## TiAl (P-6m2), (11-20) surface, 8.5 Å film
PBEsol results
calculated bandgap energy: 0.0 eV
expt.: bulk TiAl (P4/mmm): band gap 0 eV (metallic, no gap)

## MgCdZnO₃ (No. 156)
PBEsol results
Hill shear modulus: 28.81 GPa
Young's modulus E in the Hill approximation: 79.99 GPa
stiffness matrix element C11: 164.7 GPa
stiffness matrix element C12: 90.17 GPa
stiffness matrix element C13: 87.62 GPa

## calcium acetylide (CaC₂) (No. 139)
r2SCAN results
unit cell dimension a: 3.867 angstrom
c-axis lattice parameter: 6.393 angstrom
crystal density: 2.228 g/cc
mean nearest-neighbour (NN) spacing: 1.691 angstrom
shortest interatomic distance: 1.252 angstrom
expt.: a = 3.87, c = 6.37 Å (C11 tetragonal), density 2.22 g/cm³ (tetragonal, 298 K)

## zinc(II) oxide (ZnO) (No. 44), nitrogen replacing oxygen, under -4.5% of biaxial strain in the (110) plane, 12.5% N
mBJ results
largest local spin magnetic moment μ_spin: 0.495 μB